HSE06 predicts that tetragonal Rh2CuSn [I4/mmm] has a calculated energy band gap of 0.00 eV.
PBEsol predicts that YHfZr [P3m1] has an elastic-constant Debye temperature T_D of 220.1 K.
r²SCAN predicts that Cr3Al [Pm-3n] (remark: without LO-TO splitting) has a highest optical phonon frequency at Γ of 428 cm^-1.
As measured, GaS (3-layer polytype, R-3m) has a band gap of 2.55 eV (film, room-temperature photoluminescence). TPSSh gives GaS [R-3m] a calculated energy band gap of 2.29 eV.
When unstrained Cu (Fm-3m) is measured, the band gap is 0 eV (a metal, no gap). HSE12 gives cubic copper [Fm-3m] ((110) plane strained biaxially by +1.5%) a calculated energy band gap of 0.00 eV.
PET-OMAD-S (machine-learned potential) predicts that Rb2ZnGeS4 [I-42m] has a bulk modulus of 27 GPa.
PBEsol gives tetragonal Ti2Mo2Pt [I4/mmm] a resistivity ρ at 300 K of 21.0 micro-ohm cm.
PBEsol gives trigonal MgZn2Se3 [P31m] (remark: without LO-TO splitting) a highest optical phonon frequency at Γ of 294 cm^-1.
LDA gives orthorhombic Mo2RuCu [Cmmm] an E_f of 0.15 eV/atom.
PET-OMat-S (machine-learned potential) predicts that tetragonal TiNbAl2 [P4/mmm] has a lowest zone-center optical phonon frequency (negative if imaginary) of 233.4 cm^-1.
HISS predicts that Ca2RhCuGa [Imm2] (at 2 GPa) has a near-Fermi-level density of states (DOS, window half-width ≈ 0.2 eV) of 0.354 states/eV per atom.
r²SCAN predicts that rhombohedral YTi2 [R-3m] has a near-Fermi-level density of states (DOS, window half-width ≈ 0.2 eV) of 1.299 states/eV per atom, a Fermi-surface average of v_F of 2.407 10⁵ m/s, a polarization-averaged intraband plasma energy of 3.118 eV, an ab-plane unscreened plasma frequency of 3.402 eV, a ρ_0λ averaged over transport directions of 13.96 10⁻¹⁶ Ω m² and a bulk resistivity × MFP, basal plane of 11.49 10⁻¹⁶ Ω m².
LDA gives monoclinic TiTeS [Cm] a near-Fermi-level density of states (DOS, window half-width ≈ 0.4 eV) of 0.716 states/eV per atom.
PBEsol gives hexagonal hafnium silicate [P63mc] (constrained to the TiSiO4 lattice) a calculated min. direct gap of 5.051 eV.
SG4 predicts that SnGe3S2Se2 [R3m] has a volume of 21.2 Å³ per atom.
PBEsol predicts that orthorhombic NbWPd2 [Pmmm] (remark: doubtful) has a Fermi-surface average of v_F of 4.062 10⁵ m/s.
r²SCAN+SOC gives hexagonal CaCuGe [P-6m2] (constrained to the SrCuGe lattice) a near-Fermi-level density of states (DOS, window half-width ≈ 0.2 eV) of 0.486 states/eV per atom and a Fermi-surface average of v_F of 6.098 10⁵ m/s.
HSE06 predicts that orthorhombic NbSi4C2Ge3 [Imm2] has a calculated energy band gap of 0.00 eV.
r²SCAN+rVV10 predicts that trigonal Pb2CdSSe2 [P-3m1] has a volume of 25.8 Å³ per atom.
HSE06 predicts that tetragonal BaRh2Sb2 [I4/mmm] (remark: without LO-TO splitting) has a highest optical phonon frequency at Γ of 228 cm^-1.
EV93 predicts that trigonal Hf2VS3Te3 [P3m1] has a magnetic moment of 0.14 Bohr magnetons per atom.
TM predicts that trigonal BaTa2F6 [P-31m] (remark: doubtful) has an average electron effective mass of 0.30 m_e.
r²SCAN predicts that rhombohedral CdHgBe5S7 [R3m] has an average electron effective mass of 0.51 m_e.
MACE-MPA-0+D3(BJ) (machine-learned potential) gives trigonal ZrSn2S4Se2 [P3m1] (-3% uniaxial deformation along [11-20]) a lowest zone-center optical phonon frequency (negative if imaginary) of 22.90 cm^-1.